Calculated properties

With HSE06, we obtain for a (100) thin film of Rh$_2$Ge (t ≈ 11 Å, outermost Rh atoms replaced with Co) a net moment of 0.31 μB/atom.
With r2SCAN, we obtain for a neutral Zr-on-Sn antisite in Ba2ZrSnO6 in Fm-3m (40-atom cell, from the pure elements) a defect formation energy of -5.39 eV.
With r2SCAN, we obtain for a Sc$_2$In$_2$GaN$_5$(010) slab in Immm, no. 71 (slab thickness = 6.8 Å) an ionization energy of 4.24 eV.
Calculations on Rh$_2$AgSn$_4$ in R$\bar{3}$m, no. 166 with PET-MAD-S 1.6 (machine-learned potential) yield a lowest optical phonon at the zone centre (negative if imaginary) of 62.27 cm⁻¹.
With r2SCAN, we obtain for a HfTiCu(110) slab in I4mm, no. 107 (slab thickness = 4.3 Å) a calculated band gap of 0.00 eV.
With r2SCAN, we obtain for Ga4AlP3Sb2 in Cm a lattice constant a of 13.43 Å, a lattice constant b of 4.051 Å and a lattice constant c of 9.895 Å.
Calculations on a Ba$_2$SiO$_2$S$_2$(010) slab in P2$_1$/m, no. 11 (slab thickness = 12.1 Å) with MS-PBEl yield an electron affinity of 1.44 eV.
As measured, La3TiSb5 (P63/mcm) has a = 9.532 Å (295 K, powder X-ray diffraction). Calculations on La$_3$TiSb$_5$ in P6$_3$/mcm, no. 193 with r2SCAN yield a lattice constant a of 9.605 Å and a lattice constant c of 6.333 Å.
With r2SCAN, we obtain for a HfNbAu(100) slab in P4/nmm, no. 129 (slab thickness = 8.5 Å) a mean distance to the nearest neighbour of 2.763 Å, a distance between the film's outermost nuclei of 6.913 Å and a shortest distance between two atoms of 2.690 Å.
Calculations on a Rh$_5$Pt$_2$(101) slab in I4/mmm, no. 139 (slab thickness = 8.0 Å) with HSE06 yield a density of states within about 0.2 eV of the Fermi level of 0.880 states/eV per atom.
With PET-OMat-S (machine-learned potential), we obtain for a Cd-for-In substitution in Zn$_2$In$_3$AlO$_8$ in R$\bar{3}$m, no. 166 (1 of 6 replaced) a substitution energy of 2.66 eV.
Calculations on a (100) thin film of Zr$_2$PdNi$_2$ (≈10-Å-thick layer, indices in the ordered crystal's lattice basis) with BEEF-vdW yield a calculated band gap of 0.00 eV.